Computed values

PBEsol gives PrBi2O4I (P4/mmm) a lattice parameter a of 3.960 Å, a unit-cell edge length c of 9.444 Å, a D_calc of 8.406 g/cm³, a ⟨dNN⟩ of 2.444 Å, a shortest center-to-vertex distance in the Bi coordination polyhedron of 2.257 Å and a longest Bi bond length in the first coordination shell of 2.257 Å. When PrBi2O4I (P4/mmm) is measured, a = 3.969, c = 9.619 Å (diffraction).
PBEsol predicts that Pb2C (Imm2) (at 4 GPa) has a lattice parameter a of 3.636 Å, a D_calc of 10.38 g/cm³, a ⟨dNN⟩ of 2.388 Å and a mean distance d_avg of the 4 nearest atoms from the C site of 2.281 Å.
r2SCAN predicts that SrMnSbF (P4/nmm) (+0.75% (001) biaxial strain) has a lattice parameter a of 4.358 Å, a unit-cell edge length c of 9.401 Å, a D_calc of 5.271 g/cm³, a ⟨dNN⟩ of 2.636 Å, a shortest center-to-vertex distance in the Mn coordination polyhedron of 2.747 Å and a longest Mn bond length in the first coordination shell of 3.081 Å.
PBEsol predicts that Ti2MoN3 (P-3m1) (pressure: 4.5 GPa) has a lattice parameter a of 2.941 Å, a unit-cell edge length c of 7.463 Å, a D_calc of 6.940 g/cm³, a ⟨dNN⟩ of 2.093 Å, a shortest center-to-vertex distance in the Mo coordination polyhedron of 2.151 Å and a longest Mo bond length in the first coordination shell of 2.151 Å.
PBEsol gives an isolated sheet of hafnium(IV) sulfide (HfS2) a lattice parameter a of 3.591 Å, a ⟨dNN⟩ of 2.527 Å and a distance between the outermost atomic planes of 2.889 Å.
PBE predicts that Mg2Cd2Zn3O7 (R3m) (+1.2% (0001) biaxial strain) has a lattice parameter a of 3.389 Å, a unit-cell edge length c of 58.16 Å, a D_calc of 5.009 g/cm³, a ⟨dNN⟩ of 2.022 Å, a shortest center-to-vertex distance in the Zn coordination polyhedron of 1.974 Å and a longest Zn bond length in the first coordination shell of 2.056 Å.
PBE predicts that La2Co12As7 (P-6) has a lattice parameter a of 9.437 Å and a unit-cell edge length c of 3.819 Å.
PBEsol gives PtNi2 (P-3m1) a lattice parameter a of 2.625 Å, a unit-cell edge length c of 6.170 Å, a D_calc of 14.09 g/cm³ and a ⟨dNN⟩ of 2.486 Å.
PBEsol predicts that aluminium diboride (AlB2) (P6/mmm) has a lattice parameter a of 3.001 Å, a unit-cell edge length c of 3.257 Å, a D_calc of 3.177 g/cm³, a ⟨dNN⟩ of 1.948 Å, a shortest center-to-vertex distance in the B coordination polyhedron of 1.733 Å and a longest B bond length in the first coordination shell of 1.733 Å. When AlB2 (P6/mmm) is measured, a = 3.005, c = 3.25 Å (hexagonal) and the density is 3.19 g/cm³ (298 K).
PBE gives SnGe2N4 (R3m) a lattice parameter a of 6.064 Å, a unit-cell edge length c of 15.02 Å, a D_calc of 6.667 g/cm³ and a ⟨dNN⟩ of 2.003 Å.
PBE gives La2CrFeO6 (P4/mmm) (remark: not the ground state) a lattice parameter a of 3.855 Å, a unit-cell edge length c of 7.897 Å, a D_calc of 6.817 g/cm³ and a ⟨dNN⟩ of 2.091 Å.
PBE gives Au9Ag2CuIn3 (P3m1) (at 8 GPa) a lattice parameter a of 4.486 Å, a unit-cell edge length c of 16.57 Å, a D_calc of 13.78 g/cm³, a ⟨dNN⟩ of 2.674 Å, a shortest center-to-vertex distance in the Au coordination polyhedron of 2.530 Å and a longest Au bond length in the first coordination shell of 3.330 Å.
r2SCAN predicts that HfGeZrTiO8 (I-4) (+0.8% (001) biaxial strain) has a lattice parameter a of 4.947 Å, a unit-cell edge length c of 10.41 Å, a D_calc of 6.753 g/cm³, a ⟨dNN⟩ of 1.875 Å, a shortest center-to-vertex distance in the Ti coordination polyhedron of 1.862 Å and a longest Ti bond length in the first coordination shell of 1.862 Å.
PBE predicts that Ni4SiGe3 (Pm) has a lattice parameter a of 5.355 Å, a lattice constant b of 3.443 Å, a unit-cell edge length c of 5.801 Å, a D_calc of 7.466 g/cm³, a ⟨dNN⟩ of 2.338 Å and a conventional unit-cell parameter β of 90.00 deg.
PBEsol gives Cd2ZnTe3 (Cmc21) (-1% biaxial strain in the (010) plane) a lattice parameter a of 4.423 Å, a lattice constant b of 23.56 Å, a unit-cell edge length c of 7.292 Å, a D_calc of 5.882 g/cm³, a ⟨dNN⟩ of 2.683 Å and a shortest center-to-vertex distance in the Zn coordination polyhedron of 2.623 Å.
PBEsol predicts that InGaAl2P4 (Cm) has a lattice parameter a of 13.05 Å, a lattice constant b of 3.933 Å, a unit-cell edge length c of 6.808 Å, a D_calc of 3.498 g/cm³, a ⟨dNN⟩ of 2.377 Å and a conventional unit-cell parameter β of 100.0 deg.
PBEsol gives PtNiGeSi (P4mm) a lattice parameter a of 3.317 Å, a unit-cell edge length c of 4.959 Å, a D_calc of 10.79 g/cm³ and a ⟨dNN⟩ of 2.440 Å.
PBEsol predicts that FePtNi4 (P3m1) has a lattice parameter a of 2.560 Å, a unit-cell edge length c of 12.24 Å, a D_calc of 11.61 g/cm³, a ⟨dNN⟩ of 2.462 Å, a shortest center-to-vertex distance in the Ni coordination polyhedron of 2.433 Å and a longest Ni bond length in the first coordination shell of 2.668 Å.
PBEsol predicts that Ba2ZrTiS6 (P-3m1) (-2.4% (11-20) biaxial strain) has a lattice parameter a of 6.625 Å, a unit-cell edge length c of 5.830 Å, a D_calc of 4.457 g/cm³, a ⟨dNN⟩ of 2.608 Å, a shortest center-to-vertex distance in the S coordination polyhedron of 2.416 Å and a longest S bond length in the first coordination shell of 2.515 Å.
PBE+U predicts that EuCrBC (Pmmn) has a lattice parameter a of 3.379 Å, a lattice constant b of 11.04 Å and a unit-cell edge length c of 5.793 Å.
PBEsol gives Cu6Hg3As4S12 (R3) (-2% uniaxial strain along [0001]) a lattice parameter a of 13.71 Å, a unit-cell edge length c of 9.063 Å, a D_calc of 5.631 g/cm³, a ⟨dNN⟩ of 2.292 Å, a shortest center-to-vertex distance in the S coordination polyhedron of 2.234 Å and a longest S bond length in the first coordination shell of 2.568 Å. As measured, unstrained Cu6Hg3As4S12 (R3) has a = 13.73, c = 9.329 Å (diffraction). As measured, unstrained Cu6Hg3As4S12 (aktashite, R3) has a density of 5.5 g/cm³.
PBE+D3(BJ) gives Hg3S2Se (C2) a lattice parameter a of 7.280 Å, a lattice constant b of 4.229 Å, a unit-cell edge length c of 19.18 Å, a D_calc of 8.376 g/cm³, a ⟨dNN⟩ of 2.429 Å and a conventional unit-cell parameter β of 90.36 deg.
PBE+U gives GdCr4Ga2 (P42/mnm) a lattice parameter a of 7.327 Å and a unit-cell edge length c of 4.208 Å.
rev-vdW-DF2 predicts that WMoO6 (P21/m) (-1.6% [010] uniaxial strain) has a lattice parameter a of 3.856 Å, a lattice constant b of 3.678 Å, a unit-cell edge length c of 14.39 Å, a D_calc of 6.112 g/cm³, a ⟨dNN⟩ of 1.782 Å and a shortest center-to-vertex distance in the W coordination polyhedron of 1.708 Å.